Simulation summary

Crystal; Space group; System; expt.; Theory; Result
tetragonal BaMoO4; -; -; linear thermal expansion coefficient 8.53 10⁻⁶/K (powder, 298 to 1273 K, high-temperature X-ray diffraction); r²SCAN+U; "r2SCAN+U full-QHA orientation-averaged linear expansion coefficient α_L(300 K) 12.5 ×10⁻⁶ K⁻¹; absolute ratio of negative- to positive-Grüneisen mode contributions to thermal expansion at room temperature, calculated with r²SCAN+U 2 %"
La10Bi8O27; P1; -; -; DFT (r2SCAN); volume per atom 18.2 Å^3/atom
KAu2Zn2; I4/mmm; -; -; r²SCAN+rVV10; "ρ 8.74 g/cc; cohesive energy 2.59 eV per atom; total density of states (TDOS) at E_F 0.347 per eV per atom"
HgBeSe2; P-4m2; -; -; r²SCAN+rVV10; heat of formation -0.52 eV per atom
CrTe16Se7O56; Cm; (20-1) slab, spin polarisation off; -; r²SCAN+rVV10; surface energy per unit area 0.35 J m-2
LuAg8Zn16Al7O32; I-42m; -; -; r²SCANh; "calculated E_gap with SO coupling 1.54 eV; ρ 5.89 g/cc; signed distance to the hull of all other phases (positive above) 108 meV per atom"
TiMnSb; P4/nmm; -; -; DFT (r2SCAN); heat of formation -0.40 eV per atom
Sr5Bi3O12; P-1; (-112) slab; -; DFT (r2SCAN); surface energy per unit area 0.90 J m-2
K2Zn3Te4; Ibam; -; -; an optimally tuned hybrid (PBE-based); "optimally tuned α_SR 34.0 %; spread Ω of the Wannier function used in the optimal tuning 3.29 Å²"
MgCd3O4; P-43m; -; -; DFT (r2SCAN); "crystal elongation from the Wulff construction 1; flatness of the equilibrium crystal shape 1; mean surface energy of the equilibrium morphology 1.04 J m-2; formation energy of a 5-nanometer particle -1.455 eV per atom; ECS sphericity 0.909"
Sc2SnSb; Cmcm; -; -; r²SCAN+rVV10; "ρ 5.63 g/cc; signed distance to the hull of all other phases (positive above) 27 meV per atom; cohesive energy 4.58 eV per atom; total density of states (TDOS) at E_F 0.37 per eV per atom"
Bi2Si2O7; C2/m; -; -; DFT (r2SCAN); heat of formation -2.24 eV per atom
UPt2Ga; P63/mmc; -; -; DFT (r2SCAN); "highest magnetic moment on any atom 2.05 μB; magnetic polarization J 0.00 T; absolute spin polarisation at the Fermi level 0.00 %; energy change from FM to the most stable non-FM ordering -26 meV per magnetic atom"
Mn3GaAl2; Cmmm; -; -; DFT (r2SCAN); heat of formation -0.30 eV per atom
YAl; Cmcm; -; -; revTPSS; magnetization M 0.00 μB/atom
Cu5Si; P-62m; -; -; DFT (r2SCAN); heat of formation -0.05 eV per atom
Na2HgO2; I4/mmm; -; -; hybrid DFT (HSE06); calculated E_gap 2.90 eV
Y6Co2In; Immm; Va_In⁰, In-rich conditions; -; DFT (r2SCAN); E_form 1.97 eV
ScNi3Zn9; C2/m; (001) surface, no spin; -; DFT (r2SCAN); work function 4.08 eV
TiCoSi; Pnma; -; -; DFT (PBEsol); volume per atom 12.6 Å^3/atom
ZnTe; F-43m; -; -; derived from a search for surface states (r²SCAN+rVV10); semilocal E_g(surface)/E_g(bulk) 100 %
BaBe2N2; I4/mcm; -; -; DFT (r2SCAN); "ρ 4.53 g/cc; signed distance to the hull of all other phases (positive above) -111 meV per atom; cohesive energy 4.98 eV per atom"
Ba3Ge2N2; P21/m; -; -; DFT (r2SCAN); "crystal elongation from the Wulff construction 1.29; flatness of the equilibrium crystal shape 1.01; relative area of the most exposed facet family in the Wulff construction 23 %; mean surface energy of the equilibrium morphology 0.62 J m-2; formation energy of a 5-nanometer particle -0.631 eV per atom; ECS sphericity 0.94"
ZrRhSb; F-43m; -; -; r²SCAN+rVV10; magnetization M 0.00 μB/atom